First-principles data

When the (11-20) surface of K4MgCdSn2 (P-6m2) (13.0 Å film) is calculated with r2SCAN+rVV10 (remark: doubtful: the gap is so narrow that the bands may be crossed or inverted), the theoretical smallest direct gap is 0.119 eV.
We ran DFT (LDA) on the (100) facet of Ca$_{2}$HfO$_{4}$ (Pbam) (11.4 Å thick film) and found that its theoretical smallest direct gap is 2.672 eV.
When the (100) surface of RbLiCl2 (Cmcm) (8.2 Å film) is calculated with DFT-PBEsol, the theoretical smallest direct gap is 4.626 eV.
We ran HSEsol on a thin film exposing the (10$\bar{1}$0) face of cesium bromide (CsBr) (thickness: approx. 13 Å) and found that its theoretical smallest direct gap is 4.831 eV.
When the (010) facet of Ag$_{2}$CdGeSe$_{3}$Te (Cm) (16.8 Å thick film) is calculated with HISS, the theoretical smallest direct gap is 1.800 eV.
We ran DFT-HSE06 on a 2D form of Sb$_{2}$SeTe$_{2}$ (C2/m) (1-layer-thick film) and found that its theoretical smallest direct gap is 1.158 eV. Experiment gives bulk Sb2SeTe2 (alloy, R-3m) a band gap of 0.24 eV (300 K, infrared transmission).
When In$_{3}$GaTeSe$_{3}$ (Pm) is calculated with r2SCAN+D3(BJ), the theoretical smallest direct gap is 0.886 eV.
When Ca$_{2}$CdBi$_{2}$ (Cmc2$_{1}$) is calculated with HISS, the theoretical smallest direct gap is 0.639 eV.